Calculated properties

In experiments on LaCu2 (P6/mmm), the volume is 20.81 Å³/atom (diffraction). Calculations on LaCu2 (P6/mmm) with PW91 yield a cell volume per atom of 21 Å3/atom.
When AuAl2 (Fm-3m) is measured, the volume is 18.00 Å³/atom (diffraction). Calculations on purple plague (gold dialuminide) with WC yield a cell volume per atom of 18 Å3/atom.
With GGA-PBEsol, we obtain for PbAs2O6 (P-31m) a cell volume per atom of 13 Å3/atom.
Calculations on GaBP2 (P3m1) (+3.6% (0001) biaxial strain) with GGA-PBEsol yield a cell volume per atom of 17 Å3/atom.